Formula	Symmetry	System	Method	Result	experiment
WSe2	P-6m2	at 8 GPa	rev-vdW-DF2	computed smallest direct gap 1.717 eV	WSe2 (P63/mmc): smallest direct gap = 1.69 eV (as the energy of the A exciton, extrapolated to 0 K, by reflectance contrast spectroscopy, on a flake 20 nm thick)
Hg₆S₅Te	R3	-	HSE	computed smallest direct gap 0.254 eV	-
NaNbO3	Pm-3m	at 8 GPa	HSE	computed smallest direct gap 3.941 eV	NaNbO3 (Pbcm) at ambient pressure: smallest direct gap = 4.45 eV (295 K, spectroscopic ellipsometry)
ordered Cd₀.₅Hg₀.₅S	Pna2₁	-0.75% biaxial strain in the (001) plane	r2SCAN+SOC	computed smallest direct gap 0.687 eV	-
Ag₂Pt₄Se₃S₃	P3m1	-	HSE03	computed smallest direct gap 0.924 eV	-
C₂N₂Te₃	Pnma	+1.2% biaxial strain in the (100) plane	r2SCAN+rVV10	computed smallest direct gap 1.735 eV	-
HfZr3O8	C2/m	-	revTPSS	computed smallest direct gap 3.765 eV	-
AlAgMg₂Te₄	I4̄2m	-0.5% biaxial strain in the (100) plane	GW (G0W0 from HSE06)	computed smallest direct gap 3.175 eV	-
Ba₄PBiS	I4mm	-	ωB97X	computed smallest direct gap 4.798 eV	-
ZnCdCaSe₃	Imm2	-	PBEsol+D3(BJ)	computed smallest direct gap 1.377 eV	-
Pb₃MgS₂SeTe	I4mm	+0.8% uniaxial strain along [110]	MS1	computed smallest direct gap 0.885 eV	-
Ga₄InPSb₄	I4̄	-	r2SCAN0	computed smallest direct gap 1.626 eV	-
Sc₂SSe₂	I4₁md	at 2 GPa	GGA-PBEsol	computed smallest direct gap 1.921 eV	-
Ga₅In₂P₆Sb	R3m	+2.25% biaxial strain in the (0001) plane	evGW0@r2SCAN	computed smallest direct gap 0.871 eV	-
Sb₇O₅F₁₁	C2	-	CAM-B3LYP	computed smallest direct gap 7.846 eV	-
Hf2FePdP2	P-4m2	-	HSE	computed smallest direct gap 1.838 eV; hole mass (harmonic mean over directions) 0.714 m_e	-
coronene	P2₁/c	-	HSE06+D3	computed smallest direct gap 3.264 eV	C24H12 (P21/c): optical gap = 2.8 eV (film, 100 nm, electron energy-loss spectroscopy)
SrPdBr6	R-3	-	PBE0-1/3	computed smallest direct gap 3.192 eV	-
Ti₄Sn₃SrO₁₂	Amm2	-1.5% uniaxial strain along [010], other dimensions held	r²SCAN	computed smallest direct gap 1.496 eV	-
Zn₃PbSSe₃	Pmm2	+1.5% uniaxial strain along [010], other dimensions held	HSE	computed smallest direct gap 2.324 eV; hole mass (harmonic mean over directions) 0.673 m_e	-
C₂H₈FN₄O₄P	Cc	-2.4% uniaxial strain along [001]	HSE06+D3	computed smallest direct gap 6.694 eV; energy relative to the unstrained cell 0.526 meV/atom; uniaxial stress, positive in tension -0.424 GPa	-
Y₂CsBr₇	Cmmm	-	HSE	computed smallest direct gap 4.120 eV	-
Au₂SrBaS₂H₂	P4mm	on the lattice of BaSrAu2S2F2	HSE	computed smallest direct gap 1.463 eV	-
iridium triiodide	C2/m	-	optB86b-vdW	computed smallest direct gap 1.173 eV	-